Task: estimate the vdW-DF result for TaPt2Pd (Pmmn, no. 59).
Answer: density of states within about 0.2 eV of the Fermi level 0.449 states/eV per atom

Q: What does LDA give for Ga4NP2Sb (P3m1)?
A: The density of states within about 0.2 eV of the Fermi level is 0.131 states/eV per atom.

Task: estimate the LDA+SOC result for TiRhPtCu (Pmmm, no. 47) (at a pressure of 6 GPa).
Answer: density of states within about 0.2 eV of the Fermi level 0.205 states/eV per atom and mean Fermi velocity 4.209 10⁵ m/s

Experimentally, TiCo2Sn (Fm-3m) has an ordered moment of 1.03 μB (for Co, Moment per Co).
Q: What does LDA give for Heusler TiCo2Sn (Fm-3m, no. 225)?
A: The density of states within about 0.2 eV of the Fermi level is 0.920 states/eV per atom, the mean Fermi velocity is 1.876 10⁵ m/s, the spin polarisation near the Fermi level is -16.74 % and the largest spin moment on one atom is 0.737 μB.

Task: estimate the revTPSS result for In2Ag2Sn3 (I4/mmm, no. 139).
Answer: density of states within about 0.2 eV of the Fermi level 0.416 states/eV per atom

Task: estimate the HISS+SOC result for YAg5 (C2/m) (on the lattice of ScAg5).
Answer: density of states within about 0.2 eV of the Fermi level 0.353 states/eV per atom

Task: estimate the mBEEF result for Ti3V2Hf3 (Immm, no. 71) (at a pressure of 12 GPa).
Answer: density of states within about 0.2 eV of the Fermi level 1.591 states/eV per atom

Task: estimate the v2-sregTM result for Rh3Zn (Imm2, no. 44).
Answer: density of states within about 0.2 eV of the Fermi level 0.710 states/eV per atom and mean Fermi velocity 4.139 10⁵ m/s

Task: estimate the SOGGA result for NiZn2Cu4 (R3m).
Answer: density of states within about 0.2 eV of the Fermi level 0.441 states/eV per atom

Task: estimate the HSE06 result for Li3Zn (Fm-3m, no. 225).
Answer: density of states within about 0.2 eV of the Fermi level 0.381 states/eV per atom and mean Fermi velocity 8.874 10⁵ m/s

Q: What does SCAN+rVV10 give for YNiCu (Pmma, no. 51)?
A: The density of states within about 0.2 eV of the Fermi level is 0.627 states/eV per atom.

Task: estimate the optB86b-vdW result for plutonium diselenide (P4/nmm, no. 129) (+1.5% biaxial (001) strain at constant perpendicular cell length).
Answer: density of states within about 0.2 eV of the Fermi level 2.009 states/eV per atom, spin polarisation near the Fermi level 92.20 % and largest spin moment on one atom 5.021 μB